First-principles data

Crystal	Symmetry	Case	Method	Mean atomic volume [Å3/atom]	experiment
orthorhombic Tl$_{3}$IBr$_{2}$	Immm	-	r2SCAN	39.5	-
tetragonal Pt$_{3}$Pd	I4/mmm	-	r2SCAN	15.2	-
rhombohedral Cd$_{2}$Zn$_{3}$SSe$_{4}$	R3m	-	Hartree-Fock+SOC	26.8	-
Ni4Ga4SiGe	C2/m	-	LDA	12.9	-
tetragonal Ti$_{2}$Co	I4/mmm	-	OFR2	14.0	Ti2Co (Fd-3m): volume = 12.70 Å³/atom (diffraction)
SiSn	P63mc	+2% biaxial strain in the (0001) plane	HSE06	28.0	-
Ni8SnGe	C2/m	-	r2SCAN	12.7	-
monoclinic Ba$_{2}$La$_{2}$O$_{2}$S$_{3}$	C2/m	-	MACE-MPA-0 (machine-learned potential)	26.1	-